DFT results

Crystal, Space group, Case, Functional, Remark, Result, expt.
chalcopyrite ZnSnP2, "I-42d, No. 122", biaxially strained by +1% in the (001) plane, PBEsol, -, 50th-percentile optical transition energy 3.687 eV; energy difference ΔE with respect to the unstrained lattice 1.414 meV per atom; average in-plane stress (tensile positive) 1.054 GPa, -
MgTiHgGa intermetallic, "Pmmm, No. 47", -, PBEsol, -, V/N 17 Å3/atom, -
Ni3Pd3Ga2 intermetallic, "Pmmm, No. 47", -, HSEsol, -, N(E) within ~0.2 eV of EF 0.193 states/eV per atom; degree of spin polarisation around EF -15.13 %; max. atomic spin moment ms 0.907 μ_B, -
Mo2WAl, P4/mmm, -, PET-MAD-S 1.6 (machine-learned potential), without LO-TO splitting, highest Γ-point phonon frequency 317 cm⁻¹, -
Nb2WCo4Pt intermetallic, "Pmmm, No. 47", -, HSE06, -, calculated E_gap 0.0 eV, -
strontium oxide (SrO), "P63/mmc, No. 194", biaxially strained by +2% in the (11-20) plane, PBEsol, -, lowest photon energy hν with α ≥ 10 μm⁻¹ 3.639 eV; power reflection coefficient at 589 nm 13.04 %; refractive index n (λ = 589 nm) 2.130; optical constant k at λ = 589 nm 0.000; refractive index n (λ = 193 nm) 2.094; optical constant k at λ = 193 nm 0.554, unstrained SrO (Fm-3m): refractive index = 1.87 (average index)
Ba2MnS3, Pnma, on the lattice of Ba2ZnS3, r²SCAN, -, net magnetic moment μ 0.8 μB per atom, -
SrCuPb intermetallic, "P63/mmc, No. 194", in the unit cell of SrCuGe, WC, -, N(E) within ~0.2 eV of EF 0.614 states/eV per atom, -
NbW3Se7Te, "P3m1, No. 156", -, rVV10, -, N(E) within ~0.4 eV of EF 0.289 states/eV per atom; modulus of rigidity (Hill average) 25.14 GPa; VRH Young's modulus 63.98 GPa; single-crystal elastic constant C11 130.0 GPa; single-crystal elastic constant C12 46.00 GPa; single-crystal elastic constant C13 15.33 GPa, -
cristobalite-like GeSe2, "I-42d, No. 122", -, PBEsol, -, calculated minimum vertical band gap 1.613 eV, GeSe2 (P21/c): band gap = 2.74 eV (at an unstated temperature)
Ba2Ag2ZnO2S2, "I4/mmm, No. 139", -, TASK, -, calculated minimum vertical band gap 2.005 eV, -
potassium lanthanum tin oxide (KLaSn2O6), "P4/mmm, No. 123", uniaxial [100] strain of +2.4%, r²SCAN, doubtful, directional harmonic mean hole mass ⟨1/mh*⟩⁻¹ 1.837 m0, -
strontium calcium sulfide (SrCaS4), "P4/nbm, No. 125", -, HSE12s, -, calculated minimum vertical band gap 2.438 eV; 50th-percentile optical transition energy 7.148 eV, -
LaAuZn intermetallic, "Pnma, No. 62", in the unit cell of CaAuZn, HSE06, -, N(E) within ~0.4 eV of EF 0.513 states/eV per atom, -
tin cadmium selenide (SnCd3Se4), "I4/mmm, No. 139", biaxially strained by -2% in the (001) plane, SOGGA11, -, N(E) within ~0.2 eV of EF 0.159 states/eV per atom; energy difference ΔE with respect to the unstrained lattice 11.14 meV per atom; average in-plane stress (tensile positive) -3.519 GPa, -
PtNi2CuTi4 intermetallic, "P4mm, No. 99", -, HSE06, -, N(E) within ~0.2 eV of EF 0.704 states/eV per atom; single-crystal elastic constant C11 158.5 GPa; single-crystal elastic constant C12 164.2 GPa; single-crystal elastic constant C13 151.2 GPa; single-crystal elastic constant C33 234.4 GPa; single-crystal elastic constant C44 44.01 GPa, -
anatase (TiO2), -, biaxially strained by -2% in the (001) plane, PBEsol, -, calculated minimum vertical band gap 2.572 eV, "unstrained TiO2 (anatase, I41/amd): smallest direct gap = 3.5 eV"
yttrium chromium oxide (YCrO3), "Pnma, No. 62", uniaxial [100] strain of +0.8%, r2SCAN+rVV10, not the ground state, net magnetic moment μ 0.6 μB per atom, -
AgCdSeF, "P4/nmm, No. 129", -, PBEsol, -, heat of formation -0.9 eV atom⁻¹, -
sodium gallium arsenide (NaGaAs), "C2/m, No. 12", -, HSE06, -, calculated minimum vertical band gap 1.036 eV, -
Ta2As2P, Cm, -, rMS-RPBEl, -, N(E) within ~0.2 eV of EF 0.555 states/eV per atom, -
Ti5Co2 intermetallic, "C2/c, No. 15", "+2% [010] uniaxial strain, lateral dimensions fixed", HSE06, "doubtful: the average over energy may be far from the value at the Fermi level itself, and can even change the other way", N(E) within ~0.4 eV of EF 0.421 states/eV per atom, -
palladium iridium nickel germanide (PdIrNi2Ge2), "P-6m2, No. 187", -, PET-OMat-S (machine-learned potential), -, V/N 14 Å3/atom, -
scandium aluminum nitride (Sc9Al3N2), "P-3m1, No. 164", under 12 GPa pressure, r²SCAN, -, ΔV/V0 -10.16 %, -
tantalum platinum silicide (Ta2PtSi2), "Immm, No. 71", -, r²SCAN, -, heat of formation -0.6 eV atom⁻¹, -
alpha2-Ti3Al, -, "ε_biax = +2.4% in the (10-10) plane, all other strains zero", LDA (VWN), -, calculated E_gap 0.0 eV, "unstrained Ti3Al (P63/mmc): band gap = 0 eV (metallic, no gap)"
calcium lanthanum aluminum sulfide (CaLaAlS4), "P21/m, No. 11", -, HSE06, -, calculated minimum vertical band gap 2.856 eV, -
Sn2NbSe2Te4, "P3m1, No. 156", -, LDA, doubtful: it includes the strain energy of another functional's geometry, heat of formation -0.2 eV atom⁻¹, -
In2Al4As5Bi, "P3m1, No. 156", -, r²SCAN, -, calculated E_gap 0.2 eV, -
tantalum zinc carbide (Ta2Zn2C), "R-3m, No. 166", -, SevenNet-l3i5 (machine-learned potential), -, incompressibility 127 GPa, -
HfFeIr6, Fm-3m, on the lattice of HfTaIr6, MS1, -, net magnetic moment μ 0.4 μB per atom, -
Ir3Co5 intermetallic, "Pmm2, No. 25", -, MACE-MPA-0 (machine-learned potential), -, heat of formation 0.0 eV atom⁻¹, -